DFT results

Ni1 Ru1 Si2 (P2$_{1}$, No. 4), -2.4% biaxial strain in the (001) plane / PET-OMat-S+D3(BJ) (machine-learned potential) / volume 11.6 Å³/atom
Al1 Sb1 (P6$_{3}$/mmc, No. 194) / GGA-PBEsol / calculated band gap 0.00 eV [expt.: Al1 Sb1 (phase not stated): band gap = 1.6 eV (indirect, approximate absorption edge, optical absorption)]
CuPt-ordered In$_{0.5}$Ga$_{0.5}$Sb / GGA-PBEsol / density 5.623 g/cm³ / mean distance to the nearest neighbour 2.695 Å / lattice constant a 4.468 Å / lattice constant c 21.94 Å / shortest distance from Ga to another atom 2.647 Å
FeCoB2 (Pmc21) / MACE-MPA-0 (machine-learned potential) / volume 7.7 Å³/atom
cubic K2SnBr6 (Fm-3m) / PET-OMat-S+D3(BJ) (machine-learned potential) / bulk modulus 15 GPa [expt.: K2SnBr6 (phase not stated): bulk modulus = 12.5 GPa]
CsCl-type HfCo / r2SCAN meta-GGA / magnetic moment 0.49 μB/atom
Zn3As2 (Pn-3m) / r2SCAN meta-GGA / density of states within about 0.2 eV of the Fermi level 0.121 states/eV per atom
SnPbSi6 (R3m) / PET-OMAD-S (machine-learned potential) / volume 23.6 Å³/atom
Al3 As2 Sb1 (P3m1, No. 156), -4.5% biaxial strain in the (11-20) plane / PET-OMat-S+D3(BJ) (machine-learned potential) / volume 23.5 Å³/atom
Mg5 O6 Zn1 (Cmmm, No. 65), +1% biaxial strain in the (001) plane / GGA-PBEsol / energy relative to the unstrained cell 1.646 meV/atom / mean in-plane stress, positive in tension 3.006 GPa
As2 Ni2 Sr1 Ti1 (R3m, No. 160), on the lattice of SrTiNi2Sb2 / GGA-PBEsol / mean distance to the nearest neighbour 2.486 Å / mean distance from the As site to its first shell of neighbours 2.523 Å
Ru2 Ta1 Ti1 (Fm-3m, No. 225), at 12 GPa / r2SCAN meta-GGA (remark: doubtful) / density of states within about 0.2 eV of the Fermi level 0.696 states/eV per atom
B1 N1 (P-6m2, No. 187) / DFT-LDA / volume 8.5 Å³/atom [expt.: B1 N1 (F-43m): volume = 5.91 Å³/atom (diffraction)]
TiReGe (P-62m), +2% uniaxial strain along [11-20] / GGA-PBE / calculated band gap 0.00 eV
Al3 Rh2 Ru1 (Cmmm, No. 65) / GGA-PBE / formation energy -0.98 eV/atom
Co3 Ge1 Ru1 Si3 (R3, No. 146) / r2SCAN+rVV10 / magnetic moment 0.15 μB/atom